Calculated properties

We ran PBE on Fe2 Mn1 Ni3 (space group #10) and found that its net magnetic moment μ is 1.76 μ_B/atom. When Mg1 Mn4 O8 (space group #166) is calculated with MS2, the net magnetic moment μ is 0.77 μ_B/atom. We ran r2SCAN on Fe1 Mn1 Ni1 Pt1 (space group #47) (+1.6% uniaxial strain along [100]) and found that its net magnetic moment μ is 2.02 μ_B/atom. When Cr12 Sb7 Y2 (space group #143) is calculated with PBE, the net magnetic moment μ is 0.02 μ_B/atom. When Li2 Se2 V1 (space group #42) (-1% biaxial strain in the (001) plane) is calculated with PBEsol, the net magnetic moment μ is 0.60 μ_B/atom. We ran PBE+U on Pb2Ni2OF6 (space group Fd-3m) and found that its net magnetic moment μ is 0.00 μ_B/atom. We ran PBE+U on gaspéite (nickelous carbonate) and found that its net magnetic moment μ is 0.00 μ_B/atom. When Fe1 O6 Sb1 Sc2 (space group #8) is calculated with PBEsol, the net magnetic moment μ is 0.50 μ_B/atom. We ran RPBE on Ni1 O6 Sb1 V1 (space group #9) (on the lattice of NiVBiO6) and found that its net magnetic moment μ is 0.22 μ_B/atom. When Fe5Co4Pd (space group P4/mmm) (+2% biaxial strain in the (001) plane, other dimensions held) is calculated with PBE, the net magnetic moment μ is 2.15 μ_B/atom. We ran LDA (VWN) on CdCl2-type cobaltous chloride (+1.6% uniaxial strain along [11-20]) and found that its net magnetic moment μ is 1.00 μ_B/atom. We ran PBE on LiCuMn2O4 (space group P-1) and found that its net magnetic moment μ is 1.00 μ_B/atom. When CdI2-type cobaltous bromide (spins ferromagnetic) is calculated with LDA (VWN), the net magnetic moment μ is 1.00 μ_B/atom. When CeSb (cerium monoantimonide) (space group #225) (+2% biaxial strain in the (001) plane) is calculated with PBEsol, the net magnetic moment μ is 0.40 μ_B/atom. As measured, unstrained CeSb (field-aligned paramagnetic phase above the 1/3 plateau, Fm-3m) has a saturation moment per atom of 1 μB (single crystal, SQUID magnetometry). When Co3 Fe1 (space group #25) (-0.5% biaxial strain in the (001) plane) is calculated with rev-vdW-DF2, the net magnetic moment μ is 1.75 μ_B/atom. We ran r²SCAN+rVV10 on Mn3 Pt1 (space group #221) (remark: not the ground state) and found that its net magnetic moment μ is 3.06 μ_B/atom. When V2SSe3 (space group P3m1) (-1% biaxial strain in the (0001) plane) is calculated with PBE+D3(BJ), the net magnetic moment μ is 0.27 μ_B/atom. We ran r2SCAN on Ca6 Cr5 O15 (space group #1) and found that its net magnetic moment μ is 0.08 μ_B/atom. We ran PBE+U on AgCuMnO3 (space group Pnna) and found that its net magnetic moment μ is 0.50 μ_B/atom. We ran PBE on an ultrathin sheet of Mo1 Se4 V1 and found that its net magnetic moment μ is 0.14 μ_B/atom. We ran SCAN on Fe6GaAs (space group P-6m2) (spins alternating (0001) planes) and found that its net magnetic moment μ is 0.07 μ_B/atom. We ran PBE on Ba2 O6 Ru1 Sn1 (space group #12) and found that its net magnetic moment μ is 0.20 μ_B/atom. When Fe1 Mn3 O8 Sn2 (space group #12) is calculated with r2SCAN, the net magnetic moment μ is 0.06 μ_B/atom. When alpha-quartz-type ferric orthophosphate (space group #152) (-0.5% biaxial strain in the (11-20) plane) is calculated with PBEsol (remark: not the ground state), the net magnetic moment μ is 0.83 μ_B/atom.